Calculated properties

Formula & Space group & System & observed & Theory & Remark & Result \\
\hline
GdRu2Ge2 & I4/mmm & +1% biaxial strain in the (001) plane & - & DFT (PBEsol) & - & mean density of states in a window of roughly ±0.2 eV centred on E$_{F}$ 0.550 states/eV per atom; spin polarization near the Fermi level -8.05 %; maximum local spin moment 6.802 μ_B; ΔE vs. the undeformed cell 2.175 meV per atom; average in-plane normal stress (+ tensile, − compressive) 2.208 GPa \\
cubic CaFeO$_{6}$SrTa & F-43m, cubic & - & - & DFT (PBEsol) & - & E$_{form}$ -2.63 eV per atom \\
SrAgNiAs2 & I-4m2 & +2% biaxial strain in the (001) plane & - & DFT (PBE) & - & mean density of states in a window of roughly ±0.2 eV centred on E$_{F}$ 0.356 states/eV per atom; ΔE vs. the undeformed cell 4.051 meV per atom; average in-plane normal stress (+ tensile, − compressive) 1.610 GPa \\
trigonal GaLaTe$_{3}$ & P3m1, trigonal & - & - & MACE-MPA-0+D3(BJ) (machine-learned potential) & doubtful: it relaxed to a cell whose proportions differ from the given one's by over 8% & lowest zone-center optical phonon frequency (negative if imaginary) 39.20 cm⁻¹ \\
tetragonal MoO$_{12}$Re$_{2}$Se & P4mm, tetragonal & - & - & DFT (PBEsol) & - & E$_{form}$ -1.39 eV per atom \\
Ga5AlP4As2 & Cm & - & - & DFT (PBEsol) & - & cell length a 16.98 Å; lattice constant b 3.900 Å; c 7.803 Å; D$_{calc}$ 4.288 g cm⁻³; average distance from each atom to its closest neighbor 2.371 Å; ∠(a, c) of the conventional cell 103.3 degrees \\
tetragonal ordered Hf$_{0.75}$Ti$_{0.25}$O$_{2}$ & I-42m, tetragonal & - & - & PW91 & - & calculated energy gap 3.39 eV \\
WReS$_2$Te$_2$ & P$\bar{6}$m2, #187 & - & - & DFT (PBE) & - & mean density of states in a window of roughly ±0.2 eV centred on E$_{F}$ 0.403 states/eV per atom \\
orthorhombic AlN$_{3}$ScY & Imm2, orthorhombic & - & - & AM05 & - & orientationally averaged effective hole mass (harmonic average) 0.377 mₑ \\
In2AlPSb2 & Cm & +0.8% biaxial strain in the (001) plane & - & PET-OMAD-S (machine-learned potential) & - & V/N 29.3 Å^3/atom \\
hexagonal Co$_{6}$Ge$_{4}$Si$_{2}$Zr & P-6m2, hexagonal & - & - & DFT (PBEsol) & - & mean density of states in a window of roughly ±0.4 eV centred on E$_{F}$ 0.703 states/eV per atom \\
rhombohedral BiCa$_{4}$Li$_{2}$Pb & R-3m, rhombohedral & - & - & DFT (PBE) & - & V/N 29.0 Å^3/atom \\
Fe2CoPt & P2/m & on the lattice of Fe2CoNi & - & DFT-LDA & - & net magnetization 1.59 μB/atom \\
IrNi3Si8 & R-3m & -1.2% biaxial strain in the (0001) plane & - & DFT (PBE) & - & strain perpendicular to the (0001) plane 1.032 % \\
gray tin (tin) & - & - & volume = 34.19 Å³/atom (diffraction) & AM05 & - & V/N 35.2 Å^3/atom \\
rhombohedral Ge$_{5}$Si$_{9}$ & R3m, rhombohedral & ε$_{biax}$ = -1.5% in the (10-10) plane & - & DFT (PBE) & - & V/N 21.0 Å^3/atom \\
monoclinic zirconium silicate (ZrSiO$_{4}$) & C2, monoclinic & pressure: 4 GPa & ZrSiO4 (I41/amd) at ambient pressure: volume = 10.95 Å³/atom (diffraction) & vdW-DF-cx & - & V/N 13.6 Å^3/atom \\
diamond-cubic germanium & - & - & - & RPBE & doubtful & mean density of states in a window of roughly ±0.2 eV centred on E$_{F}$ 0.027 states/eV per atom \\
VNbCN & R3m & -1.6% biaxial strain in the (0001) plane & - & DFT (PBE) & - & mean density of states in a window of roughly ±0.2 eV centred on E$_{F}$ 0.432 states/eV per atom; mean Fermi speed 4.625 10⁵ m/s; ΔE vs. the undeformed cell 9.571 meV per atom; average in-plane normal stress (+ tensile, − compressive) -9.610 GPa \\
monoclinic Au$_{2}$CoCu & C2/m, monoclinic & - & - & SevenNet-0 (machine-learned potential) & - & bulk modulus K 138 GPa \\
Na2TaNbO6 & R3 & -0.75% biaxial strain in the (0001) plane & - & PBE0@PBE & - & calculated energy gap 6.97 eV \\
orthorhombic bismuth tantalate (BiTaO$_{4}$) & Cmmm, orthorhombic & - & - & SevenNet-l3i5 (machine-learned potential) & - & E$_{form}$ -2.10 eV per atom \\
hexagonal As$_{3}$Ba$_{5}$H & P6$_{3}$/mcm, hexagonal & - & - & DFT-LDA & - & orientationally averaged effective hole mass (harmonic average) 0.204 mₑ \\
trigonal AlGa$_{5}$Sb$_{6}$ & P3m1, trigonal & ε$_{biax}$ = -1.5% in the (11-20) plane & - & DFT (PBEsol) & doubtful: the gap is so narrow that the bands may be crossed or inverted & calculated energy gap 0.13 eV \\